| crystal | symmetry | system | method | remark | result | expt. |
|---|---|---|---|---|---|---|
| trigonal PtNiTe₂ | #164 | +1.5% uniaxial deformation along [11̄00] | DFT (PBE) | - | cell length a 4.200 Å; lattice parameter c 5.410 Å; volumetric mass density 10.36 g/cm³; mean nearest-neighbour distance 2.699 Å; smallest first-neighbour distance of tellurium 2.697 Å; longest Te bond length in the first coordination shell 2.813 Å | - |
| rhombohedral AgZrS₂ | #160 | - | DFT (PBEsol) | - | N(E) within ~0.2 eV of EF 0.390 states/eV per atom; mean Fermi speed 4.810 10⁵ m/s | - |
| cubic TaV₃C₄ | #221 | - | MACE-MPA-0 (machine-learned potential) | - | heat of formation -0.47 eV per atom | - |
| tetragonal Pb₂SnTiO₆ | #99 | - | DFT (PBE) | - | electron band mass 0.46 m0 | - |
| rhombohedral ZnHfO₃ | #161 | - | DFT (PBEsol) | - | bulk modulus K 189 GPa | - |
| 3C-SiC | F-43m | - | DFT (PBEsol) | - | bulk modulus K 221 GPa | bulk modulus 224 GPa (β (cubic)) |
| cubic niobium nitride (NbN) | #225 | - | PET-OMat-S (machine-learned potential) | - | VRH shear modulus G 69.31 GPa; VRH Young's modulus 191.5 GPa; structural energy difference relative to the P63/mmc form 171.0 meV/atom; Voigt-Reuss-Hill Poisson ratio ν_VRH 0.381; longitudinal acoustic velocity (polycrystalline average) 6.708 km s⁻¹; polycrystalline transverse sound velocity 2.938 km s⁻¹ | shear modulus 165 GPa (Voigt average of elastic constants measured by neutron scattering), Young's modulus 400 GPa (sound velocity), Poisson's ratio 0.26 (sound velocity); NbN (hexagonal epsilon-NbN, P63/mmc): longitudinal speed of sound 8.77 km/s (ceramic, 300 K, ultrasonic interferometry), transverse speed of sound 4.91 km/s (ceramic, 300 K, ultrasonic interferometry) |
| tetragonal Be₃MgO₄ | #121 | - | r2SCAN+rVV10 | without LO-TO splitting | top zone-centre optical mode 818 1/cm | - |
| Ta3TiC4 | Pmmm | +3% uniaxial strain along [010] | DFT-LDA | - | atomic volume 10.8 A^3/atom | - |
| MoSeTe | P-6m2 | +2% biaxial strain in the (0001) plane, other dimensions held | DFT-LDA | - | computed band gap 0.36 eV | - |
| cubic Fe₃Sn | #225 | non-spin-polarized | DFT (PBEsol) | - | cell length a 5.827 Å; volumetric mass density 9.607 g/cm³; mean nearest-neighbour distance 2.523 Å | - |
| monoclinic Ni₄Hg₃Sn₃ | #10 | (001) plane strained biaxially by +0.75% | DFT-LDA | - | computed band gap 0.00 eV | - |
| CoAg2Al3 | P3m1 | spins alternating (10-10) planes | DFT (PBEsol) | - | atomic volume 14.9 A^3/atom | - |
| cubic Laves phase HfZn₂ | - | - | DFT (PBEsol) | - | N(E) within ~0.2 eV of EF 1.120 states/eV per atom | - |
| BiSb | P63/mmc | - | DFT (PBEsol) | doubtful | N(E) within ~0.2 eV of EF 0.439 states/eV per atom | - |
| HfZrNi6B | P4mm | on the lattice of HfZrIr6B | DFT (PBE) | - | mean nearest-neighbour distance 2.386 Å; average distance from the Ni site to the atoms in its nearest-neighbour shell 2.689 Å | - |
| Ga3AlN4 | P-43m | - | HSE06@PBE | - | computed lowest direct band-gap energy E_dir 3.642 eV | Ga3AlN4 (alloy, P63mc): band gap 3.95 eV (film, 106 nm, 300 K, spectroscopic ellipsometry) |
| tetragonal ordered HfGe₀.₅Si₀.₅S | #115 | - | DFT (PBEsol) | - | bulk modulus K 142 GPa | - |
| L12 Pt₃Ag | #221 | - | revPBE | - | N(E) within ~0.2 eV of EF 0.936 states/eV per atom; mean Fermi speed 4.194 10⁵ m/s | - |
| cubic ordered Si₀.₅Sn₀.₅ | #225 | - | PET-OMAD-S (machine-learned potential) | - | atomic volume 21.7 A^3/atom | - |
| orthorhombic Ba₂LaTaO₆ | #38 | - | DFT (PBEsol) | - | computed band gap 2.64 eV | - |
| lithium niobite (LiNbO₂) | - | - | DFT-LDA | - | reciprocal of the direction-averaged inverse hole effective mass 0.638 m0 | - |
| hexagonal Ta₅NbN₆ | #174 | - | HSE06 hybrid DFT | - | computed band gap 0.00 eV | - |
| monoclinic NbMoSe₂Te₂ | #10 | - | SevenNet-l3i5 (machine-learned potential) | - | lowest optical phonon frequency at Γ (imaginary shown as negative) -104.7 1/cm | - |
| orthorhombic Ag₅PS₄I₂ | #38 | - | revPBE+D3(BJ) | - | heat of formation -0.30 eV per atom | - |
| cubic Mg₇Ta | #225 | - | MACE-MPA-0 (machine-learned potential) | - | heat of formation 0.20 eV per atom | - |
| monoclinic ScGa₂AlO₆ | #8 | - | MACE-MPA-0 (machine-learned potential) | - | lowest optical phonon frequency at Γ (imaginary shown as negative) 104.4 1/cm | - |
| orthorhombic Rh₂Co₃Cu₃Al₈ | #25 | - | PET-OMat-S (machine-learned potential) | without LO-TO splitting | top zone-centre optical mode 384 1/cm | - |
| KBiHf2O6 | Pmm2 | +1.5% uniaxial strain along [010] | SCAN | - | atomic volume 13.9 A^3/atom | - |
| tetragonal FeCo₄ | #139 | -1% uniaxial deformation along [100] | DFT (PBEsol) | - | magnetic moment per atom 1.76 μB per atom | unstrained Fe0.2Co0.8 (alloy): saturation moment per atom 1.95 μB |
| trigonal ordered Hf₀.₅Zr₀.₅SnS₄ | #156 | - | PET-OMAD-S+D3(BJ) (machine-learned potential) | - | bulk modulus K 45 GPa | - |
| wurtzite Si₀.₅Ge₀.₅ | - | (0001) plane strained biaxially by +3.6% | r2SCAN meta-GGA | - | strain-induced change in total energy 34.19 meV/atom; mean in-plane normal stress in the tension-positive convention 6.769 GPa | - |